DFT results

crystal; symmetry; case; method; remark; result; observed
CdInAsS; R3m; -; HSE06; -; volume per atom 27 Å³ per atom; -
rock-salt YSe; -; -1.6% uniaxial strain along [001]; HSE06; -; volume per atom 23 Å³ per atom; unstrained YSe (Fm-3m): volume 23.76 Å³/atom (diffraction)
NiPt; Pmma; at 3 GPa; MS1; -; net magnetic moment μ 0.7 Bohr magnetons per atom; Ni0.5Pt0.5 (alloy, Fm-3m) at ambient pressure: saturation moment per atom 0.22 μB (average moment per atom)
Ag2AlGaSe4; I-4; -; r2SCAN0; -; calculated band gap 2.8 eV; -
PbSnBeSe3; P21/m; -; r2SCAN; -; average electron effective mass 0.34 m_e; -
TaW4Mo4; I4/mmm; -; SevenNet-0 (machine-learned potential); -; "elastic stiffness constant C44 22.30 GPa; ν_H 0.444; longitudinal acoustic velocity (polycrystalline average) 4.498 km/s; aggregate shear-wave velocity V_S 1.423 km/s; Θ_D (elastic) 190.2 K"; -
P2O3; Cmc21; -; HSE06; doubtful: it relaxed to a cell whose proportions differ from the given one's by over 8%; calculated band gap 5.6 eV; -
GaAl4SbAs4; Imm2; -; PET-OMAD-S (machine-learned potential); -; formation energy per atom -0.3 eV/atom; -
AgAuAl2O4; C2; -; MACE-MPA-0+D3(BJ) (machine-learned potential); -; formation energy per atom -1.8 eV/atom; -
Y4CoCuS2; Amm2; -3% biaxial strain in the (001) plane; LDA; -; density of states within about 0.2 eV of the Fermi energy 0.666 states/eV per atom; -
Sr2PdLiAs2; Amm2; -; LDA; -; density of states within about 0.4 eV of the Fermi energy 0.540 states/eV per atom; -
LaV2Si2C; P4/mmm; +2.4% shear strain between [100] and [001]; r2SCAN; -; "density of states within about 0.2 eV of the Fermi energy 0.583 states/eV per atom; strain-induced change in total energy 3.168 meV atom⁻¹; stress in shear 2.725 GPa"; -
Al3B4N6As; R3m; +0.8% biaxial strain in the (0001) plane; MS-PBEl; -; volume per atom 9 Å³ per atom; -
LiTaO2; P63/mmc; -; PBEsol; -; volume per atom 9 Å³ per atom; -
PdAu2Zn5; I4/mmm; at 8 GPa; LDA; -; density of states within about 0.2 eV of the Fermi energy 0.204 states/eV per atom; -
Ti5Si; Cmmm; at 5 GPa; r2SCAN; -; "density of states within about 0.2 eV of the Fermi energy 1.017 states/eV per atom; H − H(R32) 29.68 meV atom⁻¹"; -
Sr2BiAsO2Te3; Cm; -; HSE06; -; calculated smallest direct gap 1.540 eV; -
NiCo6Ag; P4/mmm; -; HSE06; doubtful: the cell isn't fully relaxed; net magnetic moment μ 1.6 Bohr magnetons per atom; -
Sc3CoRh2Pt6; C2/m; -; PBEsol; -; net magnetic moment μ 0.2 Bohr magnetons per atom; -
Mg6SSeTe4; P3m1; +2.25% shear strain between [0001] and [11-20]; mBEEF; -; average electron effective mass 0.32 m_e; -
InGa2AlAs4; P-42m; -; PET-MAD-S 1.6 (machine-learned potential); -; volume per atom 24 Å³ per atom; -
ScPbIO6; P312; -; mBJ; -; calculated band gap 3.4 eV; -
Fe3Ru2Pt4Ni3; P2/m; -; r2SCAN; not the ground state; "density of states within about 0.4 eV of the Fermi energy 0.757 states/eV per atom; spin polarisation in the vicinity of the Fermi level -3.36 %; largest atomic spin magnetic moment 3.282 Bohr magnetons"; -
ordered CdSe0.125Te0.875; Pmm2; -; PET-OMat-S+D3(BJ) (machine-learned potential); -; volume per atom 34 Å³ per atom; -